Compound & Symmetry & Case & Functional & Remark & Result & experiment \\
\hline
CuFr$_{4}$Br$_{3}$ & Cmmm, No. 65 & - & r²SCAN & - & ρ$_{calc}$ 4.767 g/cc; average nearest-neighbor distance 3.724 Å; a 10.60 Å; b 14.92 Å; c lattice constant 5.266 Å; mean Cu-site bond distance (CN = 6) 3.736 Å & - \\
Mg4La2NdPd4 & Immm & - & MACE-MPA-0 (machine-learned potential) & without LO-TO splitting & highest-frequency Γ mode without LO–TO splitting 242 1/cm & - \\
GaAlZn$_{2}$Y & P222$_{1}$, No. 17 & - & r²SCAN & - & density of states within about 0.4 eV of the Fermi energy 0.229 states/eV per atom; energy relative to the Pma2 ordering -0.682 meV/atom & - \\
AlCu$_{2}$Ti & P4/mmm, No. 123 & ordered P4/mmm structure with 33% unlike-atom pairs & r²SCAN & - & mean atomic volume 13.6 A^3/atom & AlCu2Ti (Fm-3m): volume = 13.66 Å³/atom (diffraction) \\
Ga$_{3}$In$_{5}$Se$_{8}$ & P3m1, No. 156 & - & rev-vdW-DF2 & - & mean atomic volume 28.1 A^3/atom & - \\
Ga2Al2NSb3 & C2 & - & GGA-PBEsol & - & Voigt–Reuss–Hill shear modulus 34.28 GPa; aggregate Young's modulus Y (VRH) 88.44 GPa; Poisson's ratio from the Hill-averaged bulk and shear moduli 0.290; polycrystalline longitudinal elastic wave velocity v$_{l}$ 4.724 km s⁻¹; polycrystalline transverse sound velocity 2.569 km s⁻¹; Debye temperature from elastic wave velocities 300.5 K & - \\
Sc2Ni9Ga & P4/mmm & +2.4% biaxial strain in the (001) plane, other dimensions held & HSEsol & - & calculated E$_{gap}$ 0.00 eV & - \\
Al$_{3}$In$_{3}$P$_{4}$As$_{2}$ & P3m1, No. 156 & +2% equibiaxial strain in (0001) & GFN1-xTB (tight binding) & - & mean atomic volume 24.3 A^3/atom & - \\
Ti3GeN2 & P63/mmc & -2.25% biaxial strain in the (11-20) plane & r²SCAN & - & a 2.967 Å; c lattice constant 17.48 Å; ρ$_{calc}$ 5.972 g/cc; average nearest-neighbor distance 2.164 Å; d$_{min}$(Ge–first shell) 2.643 Å; longest Ge bond length in the first coordination shell 3.057 Å & - \\
TlAu$_{6}$La$_{2}$ & P$\bar{3}$m1, No. 164 & - & optB88-vdW & - & enthalpy of formation -0.50 eV per atom & - \\
LaFBr$_{2}$ & R3m, No. 160 & - & vdW-DF3-opt1 & - & hole effective mass m$_{h}$* harmonically averaged over directions 1.058 m_0 & - \\
Nb$_{2}$FePb$_{3}$O$_{9}$ & P$\bar{3}$m1, No. 164 & - & r²SCAN & - & enthalpy of formation -2.05 eV per atom & - \\
InV$_{2}$O$_{6}$ & C2/m, No. 12 & +1.5% equibiaxial strain in (001) & r²SCAN & - & mean atomic volume 11.6 A^3/atom & - \\
C4H10 & P21/c & at 4 GPa & HSE06+D3 & - & calculated E$_{gap}$ 9.11 eV & - \\
NbCu$_{3}$SeTe$_{3}$ & R3m, No. 160 & - & r²SCAN & - & Debye temperature from elastic wave velocities 221.4 K & - \\
NiPdF$_{6}$ & R$\bar{3}$, No. 148 & ferromagnetic alignment & AM05 & - & mean atomic volume 11.4 A^3/atom & - \\
NbV$_{2}$CrN$_{4}$ & I$\bar{4}$m2, No. 119 & - & GGA-PBEsol & doubtful & mean atomic volume 9.1 A^3/atom & - \\
AuCu3 & Pmm2 & - & AM05 & - & mean atomic volume 13.0 A^3/atom & AuCu3 (Pm-3m): volume = 13.08 Å³/atom (diffraction) \\
IrHf$_{2}$Ge$_{2}$ & P4/mbm, No. 127 & - & GGA-PBEsol & - & enthalpy of formation -0.78 eV per atom & - \\
C$_{12}$H$_{10}$Cl$_{2}$HgN$_{2}$O$_{4}$ & P$\bar{1}$, No. 2 & external pressure of 1.5 GPa & r2SCAN+D3(BJ) & doubtful & hole effective mass m$_{h}$* harmonically averaged over directions 1.847 m_0 & - \\
TiTa$_{2}$SiC$_{4}$ & P3m1, No. 156 & ordered P3m1 structure with 10% unlike-atom pairs & MACE-MPA-0 (machine-learned potential) & - & energy relative to the P3m1 ordering with 40% unlike pairs 20.86 meV/atom & - \\
InHg$_{2}$AgSe$_{2}$S$_{2}$ & P1, No. 1 & - & B1WC & - & calculated minimum direct band gap 0.621 eV & - \\
AlMo$_{4}$Ti$_{5}$ & P4/mmm, No. 123 & - & GGA-PBEsol & - & mean atomic volume 15.5 A^3/atom & - \\
Mn$_{2}$Co$_{5}$ & C2/m, No. 12 & keeping the Co$_{5}$Pd$_{2}$ lattice & GGA-PBEsol & - & density of states within about 0.2 eV of the Fermi energy 1.833 states/eV per atom; spin polarization near the Fermi level -0.44 % & - \\